Computed values

BN (space group F-43m), +1.2% uniaxial strain along [001] / PBEsol+D3 (remark: without LO-TO splitting) / highest optical phonon frequency at Γ: 1080 cm-1; vs measured: unstrained BN (F-43m): highest zone-centre phonon = 1054 cm⁻¹
LaLuCu₂O₂Se₂ (space group P4mm), in the unit cell of LaLuCu₂O₂Te₂ / r2SCAN+D3(BJ)-ATM (remark: without LO-TO splitting) / highest optical phonon frequency at Γ: 453 cm-1
CdHgTe2 (space group Pmn21), at 1 GPa / DFT (PBEsol) (remark: without LO-TO splitting) / highest optical phonon frequency at Γ: 155 cm-1
MgYCo₄ (space group F-43m) / DFT (PBEsol) (remark: without LO-TO splitting) / highest optical phonon frequency at Γ: 297 cm-1
Y2O2Te (space group I4/mmm), -0.8% biaxial strain in the (110) plane / DFT (r2SCAN) (remark: without LO-TO splitting) / highest optical phonon frequency at Γ: 529 cm-1
TiTa₂Nb₃ (space group P4/mmm) / hybrid DFT (HSE06) (remark: without LO-TO splitting) / highest optical phonon frequency at Γ: 199 cm-1
IrCu (space group P4/nmm) / DFT (PBEsol) (remark: without LO-TO splitting) / highest optical phonon frequency at Γ: 246 cm-1
Be₂ZnCdS₄ (space group Pm) / MACE-MPA-0 (machine-learned potential) (remark: without LO-TO splitting) / highest optical phonon frequency at Γ: 525 cm-1
Ta₂Hf₂GeSi (space group P4mm) / DFT (r2SCAN) (remark: without LO-TO splitting) / highest optical phonon frequency at Γ: 386 cm-1
Ta₃Rh (space group Fm-3m) / MACE-MPA-0 (machine-learned potential) (remark: without LO-TO splitting) / highest optical phonon frequency at Γ: 158 cm-1
AlPTe₃Se (space group P1) / DFT (r2SCAN) (remark: without LO-TO splitting) / highest optical phonon frequency at Γ: 387 cm-1
SrGa3 (space group R-3m) / DFT (PBEsol) (remark: without LO-TO splitting) / highest optical phonon frequency at Γ: 193 cm-1
Cs3RbCu2P2 (space group Pm) / DFT (r2SCAN) (remark: without LO-TO splitting) / highest optical phonon frequency at Γ: 340 cm-1
PtZnGa (space group P-62m) / PET-OMat-S (machine-learned potential) (remark: without LO-TO splitting) / highest optical phonon frequency at Γ: 211 cm-1
Pt2Mo-type VNi₂ / MACE-MPA-0 (machine-learned potential) (remark: without LO-TO splitting) / highest optical phonon frequency at Γ: 236 cm-1
InAl₂As₃ (space group Imm2), (001) in-plane biaxial strain of -2.4% / PET-MAD-S 1.6 (machine-learned potential) (remark: without LO-TO splitting) / highest optical phonon frequency at Γ: 366 cm-1
TaVN₂ (space group Cmc2₁) / PET-OMat-S (machine-learned potential) (remark: without LO-TO splitting) / highest optical phonon frequency at Γ: 661 cm-1
SrRh₂B₂N (space group I4/mmm), at p = 5 GPa / DFT (PBEsol) (remark: without LO-TO splitting) / highest optical phonon frequency at Γ: 1226 cm-1
HfHgTe2 (space group P3m1) / DFT (PBEsol) (remark: without LO-TO splitting) / highest optical phonon frequency at Γ: 184 cm-1
chalcopyrite copper aluminium disulphide / DFT (r2SCAN) (remark: without LO-TO splitting) / highest optical phonon frequency at Γ: 442 cm-1; vs measured: highest zone-centre phonon = 446 cm⁻¹ (single crystal, 300 K, Raman scattering)
gallium(III) antimonide (GaSb), at p = 1.5 GPa / PET-OMat-S (machine-learned potential) (remark: without LO-TO splitting) / highest optical phonon frequency at Γ: 219 cm-1; vs measured: GaSb (zinc blende, F-43m) at ambient pressure: highest zone-centre phonon = 225.6 cm⁻¹ (Raman scattering)
RhCu₂ (space group P-62m) / DFT (PBEsol) (remark: without LO-TO splitting) / highest optical phonon frequency at Γ: 251 cm-1
Li₂Ga₂STe₃ (space group C2) / MACE-MPA-0 (machine-learned potential) (remark: without LO-TO splitting) / highest optical phonon frequency at Γ: 326 cm-1
Cr₂Mn (space group Cmcm), (010) in-plane biaxial strain of -0.8% / MEAM (force field) (remark: without LO-TO splitting) / highest optical phonon frequency at Γ: 250 cm-1
BeZn2S3 (space group Imm2), at 6 GPa / DFT (r2SCAN) (remark: without LO-TO splitting) / highest optical phonon frequency at Γ: 585 cm-1
Ti₄C₅ (space group I4/m) / DFT (r2SCAN) (remark: without LO-TO splitting) / highest optical phonon frequency at Γ: 615 cm-1
LaY₄Ag (space group P4/mmm) / hybrid DFT (HSE06) (remark: without LO-TO splitting) / highest optical phonon frequency at Γ: 121 cm-1
wurtzite indium monoantimonide, +3% [0001]/[1-100] shear strain / SevenNet-0 (machine-learned potential) (remark: without LO-TO splitting) / highest optical phonon frequency at Γ: 154 cm-1; vs measured: unstrained InSb (zinc blende, F-43m): highest zone-centre phonon = 180 cm⁻¹ (Raman spectroscopy)
CaPtAgGe₂ (space group F222), in the unit cell of SrPtAgGe₂ / DFT (r2SCAN) (remark: without LO-TO splitting) / highest optical phonon frequency at Γ: 211 cm-1
NbAu₃ (space group P4/nmm), in the unit cell of VAu₃ / DFT (r2SCAN) (remark: without LO-TO splitting) / highest optical phonon frequency at Γ: 238 cm-1
Ca₄TeSI₂ (space group P2/m) / DFT (PBEsol) (remark: without LO-TO splitting) / highest optical phonon frequency at Γ: 263 cm-1
Hf₂ZrRh (space group P4/mmm) / PET-MAD-S 1.6 (machine-learned potential) (remark: without LO-TO splitting) / highest optical phonon frequency at Γ: 155 cm-1